{"compound": "CaBiO₂Cl", "space_group": "P2₁/m", "method": "DFT (PBEsol)", "E_form [eV per atom]": -2.09}
{"compound": "Nb2GaC MAX phase", "space_group": "P63/mmc", "system": "Cl substituting for C, 1 in 8", "method": "r2SCAN meta-GGA", "remark": "doubtful: the cell may not be fully relaxed", "length of lattice vector a [angstrom]": 3.174, "unit-cell edge length c [angstrom]": 13.56, "avg. dopant–NN distance (6 neighbors) [angstrom]": 2.365, "volumetric strain based on volume per atom [%]": 2.326}
{"compound": "(100)-oriented Zr₃Se₂ surface", "space_group": "I4/mmm", "system": "7.3 Å film", "method": "HSE06 hybrid DFT", "remark": "doubtful: it includes the strain energy of another functional's geometry", "γ_surf [J m-2]": 1.66}
{"compound": "kesterite copper zinc germanium sulfide", "space_group": "I4̄", "method": "r2SCAN meta-GGA", "length of lattice vector a [angstrom]": 5.308, "unit-cell edge length c [angstrom]": 10.52, "experiment": "a = 5.342, c = 10.51 Å (X-ray diffraction)"}
{"compound": "La2Pd3ZnGe4", "space_group": "C222", "system": "In substituting for Ge (site 2 of 3), 1 in 12", "method": "optB88-vdW", "electronic DOS in a window of about ±0.4 eV centered on the Fermi energy [states/eV per atom]": 0.421}
{"compound": "(112̄0)-oriented CaYSeS surface", "space_group": "R3m", "system": "9.9 Å film", "method": "r2SCAN meta-GGA", "average nearest-neighbor distance [angstrom]": 2.746, "height difference between the highest and lowest nuclei in the film [angstrom]": 8.246, "minimum distance between any two atoms [angstrom]": 2.637}
{"compound": "Ag₂CuAl₂", "space_group": "R3̄m", "system": "neutral copper self-interstitial, 35-atom cell", "method": "DFT-LDA", "remark": "doubtful: the cells may differ in a second way, such as a distortion that only some of them made, so their differences needn't come from the stated change", "electronic DOS in a window of about ±0.4 eV centered on the Fermi energy [states/eV per atom]": 0.272}
{"compound": "(112̄0)-oriented CaAu₂AgZn₂ surface", "space_group": "P3̄m1", "system": "8.9 Å film", "method": "r2SCAN meta-GGA", "average nearest-neighbor distance [angstrom]": 2.696, "height difference between the highest and lowest nuclei in the film [angstrom]": 6.660, "minimum distance between any two atoms [angstrom]": 2.564}